Task: estimate the GLLB-SC result for Se5S (P1) (-2% strain applied along the [001] axis).
Answer: computed band gap 1.77 eV

Task: estimate the PET-OMAD-S (machine-learned potential) result for ZnSiN2 (R3m) (-0.75% strain applied along the [11-20] axis).
Answer: volume 10.4 Å³ per atom

Q: What does PET-MAD-S 1.6 (machine-learned potential) give for ZrC (P-6m2)?
A: The volume is 13.7 Å³ per atom.
Measurements on ZrC (Fm-3m) find a volume of 12.98 Å³/atom (298 K, diffraction).

Q: What does PBE0 give for Ba2ZrTiO6 (Fm-3m)?
A: The computed smallest direct gap is 4.562 eV.

Task: estimate the r2SCAN result for Zr2Co2PSb (R3m).
Answer: computed band gap 1.16 eV

Q: What does SevenNet-0 (machine-learned potential) give for ordered Ba0.5Sr0.5F2 (P4/nmm) (biaxial ε_∥ = -0.5%, (001) plane)?
A: The energy relative to the unstrained cell is 0.336 meV/atom and the mean in-plane stress, positive in tension is -0.561 GPa.

Task: estimate the PBEsol result for Lu2Zn17 (R-3m) (+2.4% biaxial strain in the (0001) plane).
Answer: strain normal to the (0001) plane -1.219 %

Task: estimate the B3LYP result for Cs2HgF4 (I4/mmm) (biaxial ε_∥ = -1.5%, (001) plane).
Answer: computed band gap 3.85 eV

Q: What does PBE0 give for InGaScAlO6 (Cm) (+2.4% (001) biaxial strain, out-of-plane dimension fixed)?
A: The computed smallest direct gap is 4.995 eV.

Q: What does PBEsol+D3 give for an atomically thin sheet of GaN?
A: The lowest optical phonon at the zone centre (negative if imaginary) is 257.6 cm⁻¹.

Task: estimate the PBEsol result for TaCrAlC (P63mc).
Answer: volume 12.5 Å³ per atom

Q: What does GW (G0W0@PBE) give for 2H-WSe2 (P63/mmc) (biaxial ε_∥ = +4.5%, (0001) plane) (remark: doubtful)?
A: The computed band gap is 0.88 eV.
When unstrained WSe2 (layer-type, P63/mmc) is measured, the band gap is 1.2 eV.